Computed values

r2SCAN+rVV10 gives BiGe2Te4 [C2/m] an elongation of the equilibrium morphology of 1.15, a flatness of the Wulff construction of 1.234, a Wulff area fraction of the main facet family of 28 %, a weighted surface energy of the Wulff shape of 0.30 J m⁻², a formation energy at a particle size of 5 nm of 0.034 eV per atom and a Wulff shape sphericity Ψ of 0.91.
DFT-HSE06 predicts that BaGaBO3F2 [P6_3/m] has a calculated minimum direct energy gap of 7.55 eV.
DFT-r2SCAN predicts that the sulfur interstitial (S_i) in Mg2C3 [C2/m] (remark: for that concentration alone) has a binding energy for single-S insertion of -1.86 eV.
DFT-r2SCAN predicts that the (02-21) surface of Co7Mn2Er3 [R-3m] has a surface energy of 1.91 J m⁻².
G0W0@r2SCAN (with r2SCAN's spin-orbit coupling added) gives HgCd2Te2S [Cmc21] a calculated G0W0+SOC direct band gap of 1.14 eV and a calculated difference between the direct and fundamental band gaps (G0W0+SOC) of 0.00 eV.
DFT-r2SCAN gives PtNb5 [Cmmm] a magnetic moment per atom of 0.00 μB/atom.
In the lab, BaAg2GeS4 (I-42m) shows a volume of 23.36 Å³/atom (diffraction). r2SCAN+rVV10 gives BaAg2GeS4 [I222] (no spin) a cell volume per atom of 23.3 Å3/atom.
DFT-HSE06 predicts that AlTeI [Pnnm] has a magnetic moment per atom of 0.00 μB/atom.
DFT-r2SCAN predicts that Sr3PbNiO6 [R-3c] has a cell volume per atom of 14.0 Å3/atom.
DFT-r2SCAN gives W2CuYBa4O12 [R-3m] a modulus of rigidity of 28 GPa and an E of 79 GPa.
r2SCANh predicts that ordered MgSn0.4375Ge0.5Si0.0625P2 [I-4] has a magnetic moment per atom of 0.00 μB/atom.
DFT-r2SCAN gives IrZr3N [Cmcm] a modulus of rigidity of 83 GPa and an E of 215 GPa.
DFT-r2SCAN gives the nickel interstitial (Ni_i) in FeDy2N3 [Immm] (remark: 4f moments left out) a binding energy for single-Ni insertion of -3.38 eV, a partial atomic volume of a single added Ni atom of 12.2 Å3 and a Ni-induced change in net cell magnetic moment (one atom added) of 0.00 Bohr magnetons.
r2SCAN with spin-orbit coupling predicts that BeCd3Te4 [P-43m] has a r2SCAN VBM valley splitting of 0.000 meV.
DFT-r2SCAN predicts that ZnAg2SiTe4 [I-4] (temperature: 300, carriers: electrons, doping: 19) has a μe (AMSET, 300 K, second-best axis) of 876 cm²/(V s), a fraction of electron scattering due to polar phonons in the pure crystal at room temperature of 93 %, an inverse electron lifetime due to polar phonons in the impurity-free crystal at room temperature of 12.0 per ps, an electron mobility at n = 10¹⁹ cm⁻³ and 300 K (AMSET) of 476 cm²/(V s), an n-type electrical conductivity from AMSET at a carrier density of 10¹⁹ cm⁻³ and T = 300 K of 762 S/cm and a (S²σ)_max along the best-performing axis (n-type, T = 300 K, AMSET) of 14.0 μW/(cm K²).
DFT-r2SCAN predicts that KAg2In3 [P6/mmm] has a cell volume per atom of 25.4 Å3/atom.